trigonal Ga₄Ag₄SSe₇ in P3m1, No. 156 (at a pressure of 2 GPa) was studied in r²SCAN, where its electronic DOS in a window of about ±0.4 eV centered on the Fermi energy equals 0.505 states/eV per atom.

rhombohedral alumina in R-3, No. 148 ((0001) in-plane biaxial strain of -4.5%) was studied in SevenNet-0 (machine-learned potential), where its V/N equals 8.5 Å³/atom. Experimentally, unstrained Al2O3 (R-3c) has a volume of 8.47 Å³/atom (300 K, diffraction).

Within MACE-MPA-0 (machine-learned potential), orthorhombic NiPtFeMn in Pmmm, No. 47 (-3% uniaxial strain parallel to [001]) is found to have a V/N of 13.1 Å³/atom.

Within PBE, monoclinic HfTiCN in Cm, No. 8 is found to have an E_form of -1.35 eV per atom.

Within PBE, tetragonal HfSi₂N₄ in I-42d, No. 122 (remark: without LO-TO splitting) is found to have a highest-frequency Γ mode without LO–TO splitting of 887 cm⁻¹.

orthorhombic ordered Ga₀.₈Al₀.₂P in Imm2, No. 44 ((001) in-plane biaxial strain of -2.4%) was studied in PET-OMat-S (machine-learned potential), where its V/N equals 20.3 Å³/atom.

Within optB86b-vdW, W2SSe3 in P3m1 is found to have a V/N of 19.9 Å³/atom.

Within r²SCAN, Y2ScIn3N6 in C2 (+2.4% uniaxial strain along [001]) is found to have a longest N bond length in the first coordination shell of 2.514 Å and an average Poisson strain of -0.514 %.

hexagonal VZr₂N₃ in P-6m2, No. 187 was studied in PBE, where its theoretical VBM–CBM gap equals 0.00 eV.

Within EAM (force field), orthorhombic ordered W₀.₅Mo₀.₅ in Cmmm, No. 65 (ε_biax = +2.4% in the (100) plane, all other strains zero) is found to have a lowest Γ-point phonon frequency excluding acoustic modes (imaginary reported as negative) of 141.0 cm⁻¹.

Within PBE, tetragonal PbTiO3 in P4mm (+3% uniaxial strain along [110]) is found to have a hole conductivity effective mass (directional harmonic mean) of 0.591 mₑ, a strain energy Es of 6.195 meV atom⁻¹ and an applied uniaxial stress (σ > 0 for tension) of 4.622 GPa.

Within PBEsol, trigonal Ga₂BaH₂ in P-3m1, No. 164 is found to have a V/N of 16.8 Å³/atom. Measurements on Ga2BaH2 (P-3m1) find a volume of 17.40 Å³/atom (diffraction).

tetragonal strontium lanthanum aluminate in I4mm, No. 107 was studied in PBE, where its theoretical VBM–CBM gap equals 3.13 eV.

Within PBE, a sheet of ordered W₀.₂₅Mo₀.₇₅S₂ (+4.5% uniaxial strain along the shortest lattice vector, other dimensions fixed) is found to have a hole conductivity effective mass (directional harmonic mean) of 1.769 mₑ.

EuZn2CSe in P3m1 was studied in MACE-MPA-0 (machine-learned potential), where its shear modulus (VRH average) equals 35.52 GPa, its E_Hill equals 92.23 GPa, its second-order elastic constant C11 equals 119.9 GPa, its second-order elastic constant C12 equals 49.00 GPa, its second-order elastic constant C13 equals 55.87 GPa and its second-order elastic constant C33 equals 125.4 GPa.

hexagonal AlPt₃Na in P6/mmm, No. 191 was studied in PBE, where its E_form equals -0.58 eV per atom.

Within SevenNet-0+D3(BJ) (machine-learned potential), Mg2HfSiO6 in R3 (remark: without LO-TO splitting) is found to have a highest-frequency Γ mode without LO–TO splitting of 704 cm⁻¹.

Within PET-OMat-S (machine-learned potential), rhombohedral ordered Ta₀.₅Nb₀.₅Co₂ in R-3m, No. 166 is found to have a second-order elastic constant C44 of 107.3 GPa, a νH of 0.269, an aggregate compressional wave velocity VP of 5.702 km s⁻¹, a polycrystalline transverse sound velocity of 3.205 km s⁻¹ and a Debye temperature (elastic) of 455.9 K.

Within PBEsol, orthorhombic Li₂HOCl in Pnma, No. 62 is found to have a theoretical VBM–CBM gap of 5.16 eV.

Within PBEsol, L12 Pt3Fe in Pm-3m (remark: not the ground state) is found to have a V/N of 14.3 Å³/atom. Experimentally, it has a volume of 14.42 Å³/atom (diffraction).

Within PBE, orthorhombic TiGe₂O₆ in C222, No. 21 (remark: doubtful) is found to have an average nearest-neighbor distance at the 4-coordinate Ge site of 1.756 Å.

Within PBE+U, V4Mn3AgO12 in C2/m is found to have a cell parameter a of 10.53 Å, a length of lattice vector b of 7.518 Å, a c-axis lattice parameter of 7.472 Å and a lattice angle β of the conventional cell of 134.4 degrees.

Within PBEsol, monoclinic ordered Mg₀.₅Zn₀.₅Te in Cm, No. 8 is found to have a hole conductivity effective mass (directional harmonic mean) of 0.311 mₑ.

Within PET-OMat-S (machine-learned potential), hexagonal Al₉CdMnMo in P-6m2, No. 187 is found to have a shear modulus (VRH average) of 10.71 GPa, an E_Hill of 30.62 GPa, a second-order elastic constant C11 of 124.5 GPa, a second-order elastic constant C12 of 72.36 GPa, a second-order elastic constant C13 of 52.08 GPa and a second-order elastic constant C33 of 80.99 GPa.

trigonal ZrHfSe₃Te in P3m1, No. 156 ((0001) in-plane biaxial strain of -0.5%) was studied in rev-vdW-DF2, where its electronic DOS in a window of about ±0.2 eV centered on the Fermi energy equals 0.205 states/eV per atom.

Within SevenNet-l3i5 (machine-learned potential), cubic perovskite magnesium titanate (remark: without LO-TO splitting) is found to have a highest-frequency Γ mode without LO–TO splitting of 614 cm⁻¹. Experiment gives MgTiO3 (R-3) a highest zone-centre phonon of 714 cm⁻¹ (powder, 293 K, Raman spectroscopy).

hcp Ir in P63/mmc (+3% biaxial strain in the (11-20) plane) was studied in MACE-MPA-0 (machine-learned potential), where its V/N equals 15.0 Å³/atom. In experiments on unstrained Ir (Fm-3m), the volume is 14.15 Å³/atom (diffraction).

hexagonal ordered W₀.₅Mo₀.₅S₂ in P-6m2, No. 187 was studied in optB88-vdW (remark: without LO-TO splitting), where its highest-frequency Γ mode without LO–TO splitting equals 452 cm⁻¹.

Within Tersoff (force field), SiGe in Ama2 (+4.5% shear strain between [001] and [010]) is found to have a strain energy Es of 9.199 meV atom⁻¹ and a τ of 3.068 GPa.

cubic perovskite cesium lead bromide was studied in LDA, where its V/N equals 38.1 Å³/atom. When it is measured, the volume is 40.45 Å³/atom (diffraction).

rhombohedral ScBiSTe₂ in R3m, No. 160 was studied in PBE+D3(BJ), where its V/N equals 27.9 Å³/atom.

cubic perovskite lead zirconate was studied in HSEsol, where its theoretical Eg^dir equals 3.383 eV.